DFT results

formula  symmetry  case  theory  calculated lowest direct bandgap [eV]  observed
Li2ScYS4  C2/m  on the lattice of Li2ScBiS4  DFT-PBE  1.929  -
Ba₂SrTi₃O₉  Pmm2  ε_[001] = -2.4%, uniaxial  DFT-PBE  2.238  -
Ga₅AlP₃As₃  Pmm2  ε_[001] = +2%, uniaxial  DFT (r2SCAN)  1.766  -
Li₂SnMoO₆  R3  -  hybrid DFT (HSE06)  3.555  -
Ta₃SbO₁₀  Pmm2  ε_[001] = +2.4%, uniaxial  HSE06@PBE  3.318  -
Ba₂SrZr₂SnO₉  P3m1  at 16 GPa  DFT-PBE  4.366  -
cubic BAs  F4̄3m  -  HSEsol  4.104  smallest direct gap = 4.12 eV (zinc blende, 300 K, spectroscopic ellipsometry)
InGaS₃  R32  -  GW (G0W0 from PBE)  1.350  InGaS3 (P61): band gap = 2.73 eV (imaging spectroscopic ellipsometry)